At the DFT-LDA level, an atomically thin sheet of ordered AlSe₀.₅S₀.₅ (at the lattice parameters of Ga₂SeS) shows a calculated min. direct gap of 2.530 eV.

At the GGA-PBEsol level, Sc2GaAlN4 (Imm2) (+1% uniaxial strain along [010]) shows a calculated min. direct gap of 0.649 eV.

According to HSEsol, potassium bismuth hafnium oxide (KBiHf₂O₆) (#38) has a calculated min. direct gap of 5.194 eV.

At the HSE06@PBE level, cubic perovskite calcium hafnate (#221) shows a calculated min. direct gap of 5.771 eV.

As measured, unstrained ZnTe (cubic, F-43m) has a band gap of 2.2 eV (298 K). According to PW91, sphalerite zinc telluride (biaxially strained by +0.5% in the (001) plane) has a calculated min. direct gap of 0.984 eV.

According to HSE06@PBE, LaTaO4 (P-4m2) has a calculated min. direct gap of 4.382 eV.

Measurements on AgCuS (room-temperature orthorhombic (beta), Cmc21) at ambient pressure find a band gap of 1.25 eV (powder, 300 K, diffuse reflectance). According to GGA-PBEsol, AgCuS (Cmcm) (at 5 GPa) has a calculated min. direct gap of 0.796 eV.

In experiments on unstrained GaN (wurtzite, P63mc), the band gap is 3.5 eV (300 K). At the GGA-PBE level, wurtzite gallium nitride (#186) (at the lattice parameters of AlN) shows a calculated min. direct gap of 2.518 eV.

According to r2SCAN0, ordered WS₁.₂₅Se₀.₇₅ (#6) (ordered Pm structure with 18% unlike-atom pairs) has a calculated min. direct gap of 2.503 eV.

At the HSE06@PBE level, cesium silver oxide (CsAgO) (#139) (initial symmetry I4̄m2) shows a calculated min. direct gap of 2.954 eV.

When unstrained YNbO4 (monoclinic fergusonite, C2/c) is measured, the band gap is 4.55 eV (powder, UV-vis diffuse reflectance). At the revPBE level, YNbO4 (P21/c) (+2.4% uniaxial strain along [001]) shows a calculated min. direct gap of 2.038 eV.

According to optB88-vdW, CaLaAlO4 (I4mm) (+2% biaxial strain in the (110) plane) has a calculated min. direct gap of 3.300 eV.